Calculated properties

compound; space group; case; functional; remark; result; lab value
chalcopyrite AgAlS2; I-42d; -1.2% biaxial strain in the (110) plane; PBEsol; without LO-TO splitting; maximum zone-center phonon frequency (no LO-TO splitting) 443 cm-1; -
MoIr5Al4; P4/mmm; -; PBEsol+DMFT; -; "maximum long-time d-shell magnetic moment in the paramagnetic phase 0.045 μB; maximum instantaneous local moment of a d shell 1.776 μB; mass enhancement factor 1.039"; -
niobium gallium carbide MAX phase; #194; -; r2SCAN+D3(BJ)-ATM; -; V/N 14.3 Å³/atom; -
Cu5ZnSe; P4/mmm; -; SevenNet-l3i5 (machine-learned potential); -; "Hill shear modulus 29.36 GPa; Young's modulus (Voigt–Reuss–Hill average) 80.17 GPa; C11 124.4 GPa; C12 82.37 GPa; C13 83.18 GPa; C33 150.3 GPa"; -
BaAg2Al; #166; -; PET-MAD-S 1.6 (machine-learned potential); without LO-TO splitting; maximum zone-center phonon frequency (no LO-TO splitting) 241 cm-1; -
As2GeO5; #36; -; PBEsol; -; harmonic average of the effective mass of holes over crystal directions 1.796 m_0; -
L21 TiCo2Al; -; (001) biaxial strain, ε = +1.2%; EAM (force field); -; V/N 13.8 Å³/atom; -
TiMoRu6; #123; -; r2SCAN; -; heat of formation -0.11 eV atom⁻¹; -
HfZrPtS6; #156; (0001) biaxial strain, ε = +0.75%; M08-SO; -; calculated lowest direct band-gap energy E_dir 4.255 eV; -
Pd2AuAl3; #123; -; PBEsol; -; "lowest zone-center optical phonon frequency (negative if imaginary) 53.02 cm-1; phonon-limited basal-plane resistivity at 300 K 9.103 μΩ cm; e-ph resistivity at 300 K (I ∥ c) 10.65 μΩ cm; dimensionless electron–phonon coupling λ_el-ph 0.454; electron mean free path (EMFP) at 300 K 12.29 nm"; -
Al3GaN4; P-43m; -; PBE0; -; calculated bandgap 5.36 eV; Al3GaN4 (alloy, P63mc): band gap = 5.2 eV (film, doped, 295 K, photoluminescence)
AgCuAl2Te4; #121; -; LDA; -; m_e* 0.10 m_0; -
AgCdSeF; P4/nmm; on the lattice of AgPbSeF; HSE06; -; DOS near E_F (about ±0.2 eV) 0.130 states/eV per atom; -
Ca2AgAs; #225; -; PBEsol; -; heat of formation -0.73 eV atom⁻¹; -
CuSn2Sb; #160; -; PET-OMAD-S (machine-learned potential); -; "C44 22.79 GPa; ν (Hill average) 0.365; longitudinal acoustic velocity (polycrystalline average) 3.400 km/s; S-wave velocity of the polycrystalline material 1.568 km/s; elastic Debye temperature θ_D 183.1 K"; -
ordered ZnAl0.5Ga1.5O4; #166; -; PBEsol; -; m_e* 0.26 m_0; -
Ru2RhAg; Pmmm; -; PET-OMAD-S (machine-learned potential); -; heat of formation 0.41 eV atom⁻¹; -
SrGa4O7; #15; -; HSE06; -; calculated lowest direct band-gap energy E_dir 4.346 eV; -
MgCu2GeTe4; I-42m; at 8 GPa; HSE06; -; calculated lowest direct band-gap energy E_dir 1.274 eV; -
NiCu2Al3; #65; -; r2SCAN; -; heat of formation -0.38 eV atom⁻¹; -
ordered Cd0.75Hg0.25S0.25Te0.75; #156; -; LDA; -; V/N 31.3 Å³/atom; -
CoCu7; #225; -; PBEsol; not the ground state; "C44 98.63 GPa; maximum spin magnetic moment on a single atom 1.017 μB; ν (Hill average) 0.337; longitudinal acoustic velocity (polycrystalline average) 5.235 km/s; S-wave velocity of the polycrystalline material 2.594 km/s; elastic Debye temperature θ_D 387.6 K"; -
AcCuTeO6; #149; +3.6% shear, axes [11-20] and [0001]; r2SCAN; -; lowest zone-center optical phonon frequency (negative if imaginary) 86.96 cm-1; -
ordered Cs0.5Na0.5MgAs0.25P0.75; #107; -; SCAN+rVV10; -; V/N 27.1 Å³/atom; -
barium aluminum tantalate; #225; -; PBEsol; -; "ν (Hill average) 0.252; longitudinal acoustic velocity (polycrystalline average) 6.417 km/s; S-wave velocity of the polycrystalline material 3.696 km/s; elastic Debye temperature θ_D 526.3 K"; -
MgGa2Se3Te; #1; -; r2SCAN+D3(BJ)-ATM; -; "average high-frequency dielectric constant 6.296; long-wavelength refractive index n_∞ averaged over polarisation directions 2.509"; -
CdAu2Al; Cm; -; vdW-DF3-opt1; -; "DOS near E_F (about ±0.2 eV) 0.259 states/eV per atom; Fermi-surface average of v_F 10.38 10⁵ m/s"; -
LiCuIn2Te4; #121; -; r2SCAN+D3(BJ)-ATM; doubtful; "average high-frequency dielectric constant 8.953; long-wavelength refractive index n_∞ averaged over polarisation directions 2.992"; -
Rb2NaAgTiSe4; #21; -; r2SCAN; -; "average high-frequency dielectric constant 4.150; long-wavelength refractive index n_∞ averaged over polarisation directions 2.037"; -
Cu3AsSe2S2; #35; -; LDA; -; V/N 19.1 Å³/atom; -
Ge7Si; R3m; -; AM05; doubtful: it includes the strain energy of another functional's geometry; heat of formation 0.01 eV atom⁻¹; -
tantalum(III) nitride; #189; (0001) biaxial strain, ε = -1.6%; r2SCAN; -; "DOS near E_F (about ±0.2 eV) 0.083 states/eV per atom; strain energy per atom 13.30 meV/atom; average in-plane normal stress (+ tensile, − compressive) -11.91 GPa"; -